Simulation summary

formula	space group	functional	volume [Å³/atom]	experimental value
Hf3N4 (hafnium(IV) nitride)	C2/m, monoclinic	r2SCAN+rVV10	13.0	Hf3N4 (I-43d): volume 10.75 Å³/atom (diffraction)